| formula | space group | case | experiment | method | remark | result |
|---|---|---|---|---|---|---|
| IrLa2Mn3Si4 | P-4m2, tetragonal | - | - | r2SCAN | - | largest atom-resolved magnetic moment 3.59 Bohr magnetons; saturation magnetic polarisation Js 0.23 T; modulus of the electron spin polarization P(EF) 24 %; energy advantage of parallel spin alignment over the best alternative arrangement -117 meV per magnetic atom |
| AsBr6Cs2K | Fm-3m, cubic | - | - | r2SCAN | - | density 3.75 g/cc; energy relative to competing phases 38 meV per atom; atomization energy per atom 2.73 eV per atom |
| BrSb2Te | R-3m, rhombohedral | - | - | r²SCAN+rVV10 | - | formation energy from the elements -0.3 eV per atom |
| half-Heusler BiCePt | - | - | - | r2SCAN | - | shear modulus 37 GPa; Young modulus 97 GPa |
| InPrTe2 | R-3m, rhombohedral | - | - | r²SCAN+rVV10 | 4f moments left out | magnetic moment 0.0 μ_B/atom |
| NiSbZr | Pnma, orthorhombic | - | - | PBEsol+DMFT at 600 K with a fixed double counting, paramagnetic | - | energy gap from paramagnetic DMFT 0.0 eV; m*/m_DFT from DMFT 1.11; DMFT-calculated electronic heat capacity coefficient per f.u. 4.0 mJ/(mol K²); largest DMFT instantaneous on-site magnetic moment (z component) 0.95 Bohr magnetons; maximum single-axis long-lived local moment of the paramagnetic phase from DMFT 0.03 Bohr magnetons |
| CaGeTe2 | Pm, monoclinic | - | - | HSE06 | - | calculated band gap 1.3 eV |
| Mn3SiW2 | P63/mmc, hexagonal | - | - | r2SCAN | - | shear modulus 157 GPa; Young modulus 390 GPa |
| NaFe3O5 | Pnnm | - | - | r²SCAN+U | - | magnetic moment 0.0 μ_B/atom |
| B2Fe5Ge | I4/mcm, tetragonal | transition: Curie | - | r²SCAN linear response | - | TC^MFA (linear response) 2120 K; θCW (linear response) 2044 K; spin-wave bandwidth (linear response) 959 meV |
| quadruple perovskite Cu3EuFe4O12 | - | - | - | r2SCAN | - | density 6.46 g/cc; energy relative to competing phases -10 meV per atom; atomization energy per atom 4.84 eV per atom; density of states at the Fermi energy 0.32 per eV per atom |
| layered perovskite distrontium ruthenate | - | - | density 5.911 g/cm³ (K2NiF4 type) | r2SCAN | - | density 5.88 g/cc; energy relative to competing phases -11 meV per atom; atomization energy per atom 5.39 eV per atom; density of states at the Fermi energy 0.22 per eV per atom |
| Ti3SnO8 | Cmmm | (100) surface | - | r2SCAN | - | surface energy σ 0.7 J/m^2 |
| AuBa | Pnma, orthorhombic | - | - | r2SCAN | - | magnetic moment 0.0 μ_B/atom |
| InK2NaSb2 | Cmce, orthorhombic | - | - | DD-RSH-CAM with spin-orbit coupling | - | calculated DD-RSH-CAM direct–fundamental gap difference Eg,dir − Eg 0.00 eV |
| NaO3PbRb | C2/c, monoclinic | (10-1) face | - | r²SCAN+rVV10 | - | surface energy σ 0.7 J/m^2 |
| A15 IrTi3 | - | (210) face | - | PBEsol | - | work function Φ 4.0 eV |
| AlO4W | C2/m, monoclinic | - | - | the RPA on the bulk modulus (on r²SCAN's orbitals) | - | random phase approximation (RPA) bulk modulus B 261 GPa |
| RuTc | P-6m2, hexagonal | - | - | r2SCAN | - | shear modulus 189 GPa; Young modulus 477 GPa |
| FeNb4P | I422, tetragonal | (301) face | - | r2SCAN | - | surface energy σ 2.6 J/m^2 |
| manganese(II) telluride | F-43m, cubic | - | MnTe (NiAs type, P63/mmc): ordered moment 5 μB (for Mn) | r²SCAN+rVV10 | - | largest atom-resolved magnetic moment 4.34 Bohr magnetons; saturation magnetic polarisation Js 0.00 T; energy advantage of parallel spin alignment over the best alternative arrangement -110 meV per magnetic atom |
| CInTi2 | P63/mmc, hexagonal | - | bulk modulus 148 GPa (211 MAX phase, hexagonal, powder, 300 K, high-pressure synchrotron XRD in DAC) | r2SCAN | - | K0 138 GPa |
| In2MgN2 | R-3m, rhombohedral | - | - | r2SCAN | - | K0 115 GPa |
| Cs2VF6 | Cmcm | - | - | r²SCAN+U | - | formation energy from the elements -3.2 eV per atom |